Calculated properties

tetragonal CaPdIn₆ [P4/mmm] | DFT (r2SCAN) | ρ: 6.835 g/cm3 | average nearest-neighbor distance: 2.873 Å | a-axis length: 4.583 Å | c lattice constant: 9.665 Å | average distance from the In site to its first coordination shell: 3.035 Å
trigonal ZnO (zinc monoxide) [P3m1], uniaxial strain ∥ [112̄0]: -2.4% | DFT (r2SCAN) | atomic volume: 11.8 A^3/atom; vs observed: unstrained ZnO (P63mc): volume 11.80 Å³/atom (diffraction)